DFT results

Crystal & Symmetry & System & Functional & Remark & Result & lab value \\
\hline
fluorite-type LaH2 & Fm-3m, #225 & - & r2SCAN & - & θ_D from elastic constants 358.3 K & Debye temperature = 348 K (calorimetric, low-temperature heat capacity) \\
BN & P-6m2 & -4.5% biaxial strain in the (0001) plane & optB88-vdW & - & volume per atom 8.1 Å³ per atom & unstrained BN (F-43m): volume = 5.91 Å³/atom (diffraction) \\
Li3P & Fm-3m, #225 & - & rSCAN & - & theoretical direct band gap 3.841 eV & - \\
CaScGeH & P-6m2, #187 & - & LDA & - & bulk elastic modulus 63 GPa & - \\
rock-salt ZrN & Fm-3m & +1.2% biaxial strain in the (001) plane & PBEsol & - & ρ_0λ within the basal plane 6.794 10⁻¹⁶ Ω m²; (ρλ)_c 6.579 10⁻¹⁶ Ω m²; total energy per atom referenced to zero strain 6.651 meV per atom; mean in-plane stress (negative in compression) 7.149 GPa & - \\
MgZnO2 & P-6m2, #187 & +2% uniaxial deformation along [1-100], cell otherwise fixed & PET-OMat-S (machine-learned potential) & without LO-TO splitting & highest optical phonon frequency at Γ 463 1/cm & - \\
CsCl-type YTl & Pm-3m, #221 & - & PBEsol & - & density of states within about 0.2 eV of the Fermi energy 0.690 states/eV per atom; mean magnitude of the group velocity on the Fermi surface 3.636 10⁵ m/s; arithmetic mean of the Voigt and Reuss shear moduli 20.50 GPa; aggregate Young's modulus Y (VRH) 55.55 GPa; C11 74.44 GPa; C12 58.50 GPa & - \\
MgB2C2 & P-3m1 & - & GW (G0W0@PBE) & - & theoretical band gap 2.88 eV & - \\
Zr2VCN2 & P3m1, #156 & - & PBE & doubtful: it includes the strain energy of another functional's geometry & enthalpy of formation -1.27 eV per atom & - \\
TiSiC2 & P-4m2 & - & rSCAN & - & volume per atom 11.7 Å³ per atom & - \\
GeSiC2 & P-4m2 & - & r2SCAN & - & volume per atom 11.1 Å³ per atom & - \\
Cs2GeH6 & Fm-3m & - & PBEsol & - & lowest q = 0 optical phonon frequency ν_opt (minus sign if imaginary) 69.74 1/cm; one-third of the trace of the high-frequency dielectric tensor 3.593; polarization-averaged long-wavelength refractive index 1.896; birefringence (n_e − n_o) 0.000 & - \\